According to r²SCAN, LiNi₄O₅ (C2/m, monoclinic) has a B_0 of 187 GPa.
According to r²SCAN, Y5Si2Sb2 (Cmce) has a B_0 of 63 GPa.
According to r2SCAN+rVV10, Mg₂In₄Se₃S₅ (P3m1, trigonal) has a B_0 of 38 GPa.
According to r2SCAN+rVV10, Hg2GeTe4 (I-42m) has a B_0 of 28 GPa.
At the r²SCAN level, BeAs2 (C2/c) shows a B_0 of 77 GPa.
According to r²SCAN, ZnSn₃O₇ (Pmn2₁, orthorhombic) has a B_0 of 186 GPa.
At the r²SCAN level, LiZn₁₄Pd₄AlO₂₀ (P4̄2m, tetragonal) shows a B_0 of 151 GPa.
At the r²SCAN level, Ni7Pd (Fm-3m) shows a B_0 of 194 GPa.
According to r²SCAN, CrVO4-type indium(III) phosphate has a B_0 of 101 GPa. In the lab, it shows a bulk modulus of 97 GPa (powder, synchrotron XRD in a diamond anvil cell).
According to r2SCAN+rVV10, Ti₂Nb (P3̄m1, trigonal) has a B_0 of 123 GPa.
At the r2SCAN+rVV10 level, CuAsTeSe (Pnma) shows a B_0 of 40 GPa.
According to r2SCAN+U, ZnTaMo₃O₈ (P2₁, monoclinic) has a B_0 of 147 GPa.
At the r²SCAN level, Ti4MoN4 (I4/m) shows a B_0 of 274 GPa.
At the r²SCAN level, Sr₁₈NiTi₆Si₂O₃₆ (Fmmm, orthorhombic) shows a B_0 of 135 GPa.
According to r²SCAN, Ba₃Ti₃O₆(BO₃)₂ (P31m, trigonal) has a B_0 of 120 GPa.
At the r²SCAN level, Sc₃Al₈Ge (Cmmm, orthorhombic) (non-spin-polarized) shows a B_0 of 91 GPa.
According to r2SCAN+rVV10, barium hexafluorotitanate (R3̄m, rhombohedral) has a B_0 of 64 GPa.
At the r²SCAN level, LiBa₃CeMgCd₄As₇ (R3m, rhombohedral) shows a B_0 of 52 GPa.
At the r2SCAN+rVV10 level, Bi₂Sn₃Te₆ (C2/m, monoclinic) shows a B_0 of 34 GPa.
At the r2SCAN+U level, Nb₁₁VO₁₂ (I4/mmm, tetragonal) shows a B_0 of 251 GPa.
At the r²SCAN level, Mg₅Al₆O₁₄ (C2/m, monoclinic) shows a B_0 of 178 GPa.
At the r2SCAN+rVV10 level, Cd₄SbPBr₂ (Pc, monoclinic) shows a B_0 of 29 GPa.
According to r²SCAN, Co₉SnGe₈ (P6̄m2, hexagonal) has a B_0 of 172 GPa.
At the r²SCAN level, Cs₂CdTiMo₄O₁₆ (P1̄, triclinic) shows a B_0 of 12 GPa.
At the r²SCAN level, B2O3NH3 (P1) shows a B_0 of 59 GPa.
At the r²SCAN level, Ag₄HgP₁₂ (P2₁/c, monoclinic) shows a B_0 of 64 GPa.
At the r2SCAN+rVV10 level, γ′-V2O5 (Pnma) shows a B_0 of 37 GPa. As measured, V2O5 (Pmmn) has a bulk modulus of 50 GPa.
At the r²SCAN level, YbPt₂AuB (P4mm, tetragonal) shows a B_0 of 163 GPa.
At the r2SCAN+rVV10 level, Bi₂SnS₄ (R3̄m, rhombohedral) shows a B_0 of 39 GPa.
According to r2SCAN+U, CsCuO (I41/acd) has a B_0 of 26 GPa.
At the r2SCAN+rVV10 level, BeIrSbTe₂ (Pca2₁, orthorhombic) shows a B_0 of 100 GPa.
According to r2SCAN+rVV10, Mg2CdB2 (R-3m) has a B_0 of 89 GPa.